Calculated properties

The (001) facet of Cs2PaF7 (space group C2/c) (7.0 Å film) was studied in GGA-PBEsol, where its theoretical direct gap Eg,dir equals 4.503 eV.

Within HSE, the (110) facet of chalcopyrite BeGeN2 (5.9 Å film) is found to have a theoretical direct gap Eg,dir of 3.438 eV. Experimentally, bulk BeGeN2 (Pmc21) has a band gap of 4.9 eV (powder, diffuse reflectance).

Within HSE, CdZn2S3 (space group Cc) is found to have a theoretical direct gap Eg,dir of 2.838 eV.

The (11-20) facet of ordered BaCd0.5Zn0.5OS (space group P3m1) (10.2 Å film) was studied in HSE, where its theoretical direct gap Eg,dir equals 3.359 eV.